{"formula": "Al₃GaN₄", "sg": "P4̄3m, No. 215", "case": "shear strain of +1.8% between the [001] and [110] directions", "xc": "PBEsol0", "calculated E_g^dir [eV]": 5.217, "lab value": "Al0.75Ga0.25N (alloy, wurtzite, P63mc): band gap = 5.25 eV (film, 300 K, deep-UV photoluminescence)"}
{"formula": "BaZr3O6", "sg": "P4/mmm", "xc": "GGA-PBE", "near-Fermi-level density of states (DOS, window half-width ≈ 0.2 eV) [states/eV per atom]": 0.556}
{"formula": "Mo₂NbS₈Ta", "sg": "Imm2, No. 44", "xc": "MACE-MPA-0 (machine-learned potential)", "remark": "doubtful: it includes the strain energy of another functional's geometry", "formation energy from the elements [eV atom⁻¹]": -0.92}
{"formula": "Mo₃W", "sg": "Pmma, No. 51", "case": "ε = +3.6% along [001], all other strain components zero", "xc": "TPSS", "near-Fermi-level density of states (DOS, window half-width ≈ 0.2 eV) [states/eV per atom]": 0.580}